First-principles data

According to PBE, GeSiTa(0001) in P3_212 (d_slab = 13.3 Å) has a WF of 4.3 eV.
At the PBEsol level, CuRbTe(100) in P4/nmm (d_slab = 11.8 Å) shows an ionization potential (IP) of 2.9 eV.
According to r²SCAN, zincblende Si0.5Ge0.5(110) (15.7 Å layer with hydrogen surface passivation) has a CBM depth below vacuum of 3.4 eV.
According to PBEsol, a (110) film of BN (boron nitride) (thickness ~8 Å, Ga replacing the outermost B atoms) has a ⟨dNN⟩ of 1.609 Å, a thickness between the outermost atoms of 7.085 Å and a distance from a substituted site to the nearest host atom in the film of 1.898 Å.
According to RPBE, a neutral selenium-on-sulfur antisite defect (SeS) (next to 2 Hf and 1 Sn) in a sheet of Hf3S6Se2Sn (simulation box of 36 atoms) has a CBM depth below vacuum of 6.2 eV.
At the AM05 level, a neutral selenium-on-sulfur antisite defect (SeS) in a sheet of ordered GaSe0.5S0.5 (48-atom supercell, referenced to the pure elements) (remark: doubtful: it includes the strain energy of another functional's geometry) shows a defect formation energy of 0.0 eV.
At the PBEsol level, the (100) surface of PtPdSi2 in Pmn21 (3.5 Å film) shows a WF of 4.9 eV.
At the PBEsol level, Cs in Im-3m shows a bulk elastic modulus of 2 GPa. Experiment gives Cs (Im-3m) a bulk modulus of 2.1 GPa (bcc).
According to MACE-MPA-0 (machine-learned potential), Al3As2In2P3 in Cm has a Hill-averaged shear modulus GH of 34.35 GPa, a Young's modulus E in the Hill approximation of 89.79 GPa, a highest Γ-point phonon frequency of the simulation cell of 422.1 cm-1, an In2Al3P5–In2Al3As5 mixing energy (Imm2 endmembers as reference) of -1.910 meV atom⁻¹, a Poisson's ratio (Hill) of 0.307 and a Vickers hardness (empirical model) of 5.187 GPa.
According to HSE06@PBE, LiNOSi(100) in Pca2_1 (d_slab = 7.8 Å) has an ionization potential (IP) of 7.0 eV.
According to LDA, a sheet of AlSb in R-3m (3 layers) has a density of states within about 0.2 eV of the Fermi energy of 0.435 states/eV per atom.
At the HSE06@PBE level, the (010) surface of Li2ZnGeO4 in C2/m (5.8 Å film) shows a calculated energy band gap of 4.5 eV.
According to PBEsol, the (010) surface of HfTiGe2 in Amm2 (7.7 Å film) has a density of states within about 0.2 eV of the Fermi energy of 0.788 states/eV per atom.
According to optB88-vdW, FeNiS4(110) in P2/m (d_slab = 5.4 Å) (remark: doubtful) has a density of states within about 0.2 eV of the Fermi energy of 0.732 states/eV per atom.
At the LDA level, tin-site indium (InSn) in Si5Sn in C2/m (dopant: In, 25%) shows a lattice parameter a of 13.21 Å, a b of 3.895 Å, a c of 11.26 Å, an average distance from the dopant site to its 4 nearest neighbors of 2.531 Å and a relative change in volume per atom of -0.351 %.
According to PBE, Ge4Mo2Si4TaW in Imm2 has a volumetric mass density of 8.982 g/cm^3, a ⟨dNN⟩ of 2.667 Å, a lattice parameter a of 4.666 Å, a b of 9.330 Å, a c of 8.151 Å and an average distance d_avg from W to the 10 nearest atoms of 2.692 Å.
At the PET-OMAD-S (machine-learned potential) level, TiTaGe2Si2 in C2 shows a Hill-averaged shear modulus GH of 107.2 GPa and a Young's modulus E in the Hill approximation of 259.3 GPa.
At the PBE+D3(BJ) level, a sheet of BiSb3Se3Te3 in Cm (1 layer) shows a ⟨dNN⟩ of 2.881 Å, a thickness between the outermost atoms of 7.616 Å, a lattice parameter a of 4.150 Å and a b of 7.148 Å.
At the PBEsol+D3(BJ) level, zincblende cadmium(II) sulfide in F-43m shows a highest Γ-point phonon frequency of the simulation cell of 299.4 cm-1.
At the TPSS level, Hg2Te3Zn(100) in Imm2 (d_slab = 9.1 Å) shows an ionization potential (IP) of 5.1 eV.
At the PBE level, CdMgO6Sn2 in Cm shows an average electron effective mass of 0.23 m_0.
According to PBEsol, copper-site palladium (PdCu) in C15b Cu4MgSn (1 in every 16 substituted) has a density of states within about 0.4 eV of the Fermi energy of 0.257 states/eV per atom.
At the LDA level, Ga9Ta2Zr(100) in C2/m (d_slab = 13.8 Å) (remark: doubtful: it includes the strain energy of another functional's geometry) shows a surface energy σ of 1.6 J/m2.
At the r²SCAN level, a neutral phosphorus self-interstitial (P_i) in AlAsGaP in R3m (simulation box of 28 atoms) shows a calculated largest energy gap near the Fermi level of 0.398 eV and a calculated E_gap (HOMO-LUMO) of 0.253 eV.
According to r2SCAN+rVV10, a sheet of 2H-tin(IV) sulfide (3 ML) has a calculated minimum vertical band gap of 2.050 eV. As measured, bulk SnS2 (CdI2 type, P-3m1) has a smallest direct gap of 2.88 eV (single crystal, forbidden direct transitions, optical absorption).
According to PBE, the (100) surface of TaMo in Cmmm (11.2 Å film) has a WF of 3.9 eV.
At the PBE+D3(BJ) level, MgSbSe3 in R-3 shows a mean atomic volume of 26 Å³ per atom.
At the PBE level, C2HfSi(10-10) in P6_3mc (d_slab = 8.8 Å) shows a calculated energy band gap of 0.5 eV.
According to HSE06@PBE, 4H-carborundum(10-10) (10.7 Å layer with hydrogen surface passivation) has a calculated energy band gap of 3.6 eV. Measurements on bulk SiC (4H polytype, P63mc) find a band gap of 3.26 eV.
At the LDA level, Ge2Si in Pmn2_1 shows a mean atomic volume of 21 Å³ per atom.
At the HSE06@PBE level, a sheet of InGaSe2 in P-3m1 (1 layer) shows a calculated energy band gap of 2.4 eV.
At the RPBE level, nitrogen-site carbon (CN) (next to 5 Hf and 1 Zr) in ordered Hf0.75Zr0.25N in I4/mmm (dopant: C, 25%) shows a density of states within about 0.4 eV of the Fermi energy of 0.268 states/eV per atom.